DFT results

We ran DFT-PBEsol on IrCoGeSi in Pmn21 and found that its formation energy is -0.47 eV per atom.
We ran LC-ωPBE on strontium carbide in P42/mnm, No. 136 and found that its calculated smallest direct gap is 8.764 eV.
We ran PET-OMat-S+D3(BJ) (machine-learned potential) on Li3ClI2 in Imm2 and found that its volume per atom is 26.6 Å³ per atom.
When zinc oxide in F-43m, No. 216 (+2.4% strain applied along the [001] axis) is calculated with mBEEF, the volume per atom is 12.2 Å³ per atom. As measured, unstrained ZnO (P63mc) has a volume of 11.80 Å³/atom (diffraction).
We ran SevenNet-l3i5 (machine-learned potential) on Ti6AlSb2 in P-62m, No. 189 (remark: doubtful: it relaxed to a cell whose proportions differ from the given one's by over 8%; without LO-TO splitting) and found that its ω_max(Γ) is 334 cm⁻¹.
We ran DFT (LDA) on Sn2GeSi in P3m1, No. 156 and found that its volume per atom is 26.5 Å³ per atom.
When Ag2CuIn in P4/mmm is calculated with DFT-r2SCAN (remark: doubtful), the c-axis unscreened plasma energy is 8.315 eV.
When Sr2AgAuO4 in C2/m, No. 12 (+0.5% (100) biaxial strain) is calculated with DFT-HSE06, the calculated smallest direct gap is 1.931 eV, the strain energy is 0.332 meV atom⁻¹ and the ⟨σ∥⟩ (tension positive) is 0.696 GPa.
When Ag2ZnSnSTe3 in Cm is calculated with PET-OMat-S (machine-learned potential), the minimum optical phonon frequency ω_min at the Γ point (imaginary modes negative) is 33.80 cm⁻¹.
We ran WC on In2Ge2S7 in C2/m and found that its calculated energy band gap is 0.00 eV.
When Ga7AlS8 in P3m1, No. 156 (+1% strain applied along the [11-20] axis) is calculated with PET-MAD-S 1.6+D3(BJ) (machine-learned potential), the strain energy is 0.740 meV atom⁻¹ and the uniaxial stress (+ tensile, − compressive) is 1.078 GPa.
When Na2CdGeSeS3 in Cm, No. 8 is calculated with DFT-r2SCAN, the ε(0) is 14.6.
When Li2AgSbS4 in I-42m, No. 121 is calculated with MACE-MPA-0 (machine-learned potential), the volume per atom is 22.9 Å³ per atom.
We ran optB88-vdW on Li2Ca2SbBi in P-6m2, No. 187 and found that its elastic tensor component C33 is 48.96 GPa, its elastic tensor component C44 is 31.83 GPa, its νH is 0.177, its polycrystalline longitudinal sound velocity is 4.047 km/s, its polycrystalline shear wave velocity is 2.535 km/s and its Debye temperature derived from elastic moduli is 283.2 K.
We ran MACE-MPA-0 (machine-learned potential) on CrMo3Ru2 in R-3m, No. 166 (-2.4% (11-20) biaxial strain) and found that its volume per atom is 14.2 Å³ per atom.
We ran SevenNet-l3i5 (machine-learned potential) on CrMo2Pt6Zn3 in Cmmm, No. 65 (remark: not the ground state; without LO-TO splitting) and found that its ω_max(Γ) is 238 cm⁻¹.
We ran PET-OMat-S (machine-learned potential) on TlGa2Al3As6 in P3m1, No. 156 and found that its minimum optical phonon frequency ω_min at the Γ point (imaginary modes negative) is 21.91 cm⁻¹.
We ran DFT-r2SCAN on Mg3Hf2TiIr3Ga3 in Imm2, No. 44 (ε_biax = +3.6% in the (001) plane, all other strains zero) and found that its strain energy is 38.03 meV atom⁻¹ and its ⟨σ∥⟩ (tension positive) is 9.847 GPa.
We ran DFT-PBEsol on Al2SiTe in I-42d, No. 122 (shear strain of +0.75% between the [001] and [100] directions) and found that its strain energy is 0.168 meV atom⁻¹ and its shear stress is 0.275 GPa.
When Sc2MoAl2Ga in C2/m, No. 12 (shear strain of +1.8% between the [010] and [100] directions) is calculated with PET-OMAD-S (machine-learned potential), the strain energy is 1.191 meV atom⁻¹ and the shear stress is 1.213 GPa.
When PtAl7 in P2/m, No. 10 is calculated with MACE-MPA-0 (machine-learned potential), the formation energy is -0.22 eV per atom.
We ran DFT (LDA) on Pt4GeSi in P4/mmm, No. 123 and found that its volume per atom is 15.7 Å³ per atom.
We ran DFT-PBEsol on MgZnGa in P63/mmc, No. 194 and found that its formation energy is -0.11 eV per atom.
We ran AM05 on LiAlSn in F-43m, No. 216 (cell parameters taken from LiAlGe) and found that its mean density of states in a window of roughly ±0.2 eV centred on EF is 0.044 states/eV per atom, its G_Hill is 40.69 GPa, its VRH-averaged elastic modulus E is 107.9 GPa, its elastic tensor component C11 is 141.3 GPa, its elastic tensor component C12 is 84.72 GPa and its elastic tensor component C44 is 51.93 GPa.